Computed values

We ran r2SCAN meta-GGA on orthorhombic AgC2N3 (Pnma) (+3% biaxial strain in the (001) plane) and found that its average volume per atom is 14.9 Å³ per atom. When unstrained AgC2N3 (Pnma) is measured, the volume is 14.53 Å³/atom (diffraction).
When TiTa2NbO8 (C222) is calculated with DFT (PBEsol), the near-Fermi-level density of states (DOS, window half-width ≈ 0.4 eV) is 0.365 states/eV per atom.
We ran mTASK on rhombohedral Al7P5As2 (R3m) and found that its calculated band-gap energy is 2.37 eV.
We ran DFT (PBEsol) on tetragonal KMg4PAs2 (P4/mmm) and found that its hole eff. mass (directional harmonic avg.) is 0.585 m₀.
When TiNb3B4 (Pmm2) is calculated with HSE06 hybrid DFT, the calculated band-gap energy is 0.00 eV.
We ran MGGAC on tetragonal barium cobalt gold nitride Ba2CoAuN (P4/mmm) (-1% biaxial strain in the (001) plane) and found that its near-Fermi-level density of states (DOS, window half-width ≈ 0.2 eV) is 0.439 states/eV per atom.
When orthorhombic ordered Ta0.625Nb0.375N (Amm2) is calculated with DFT (PBEsol), the near-Fermi-level density of states (DOS, window half-width ≈ 0.4 eV) is 0.186 states/eV per atom, the Hill-averaged shear modulus G_H is 223.8 GPa, the isotropic Young's modulus in the Voigt–Reuss–Hill (VRH) scheme is 555.1 GPa, the ν_H is 0.240, the speed of sound (longitudinal, polycrystalline) is 7.125 km/s and the speed of sound (shear waves, polycrystal) is 4.168 km/s.
We ran r2SCAN+SOC on trigonal lithium lanthanum arsenide Li3LaAs2 (P-3m1) and found that its hole eff. mass (directional harmonic avg.) is 0.438 m₀.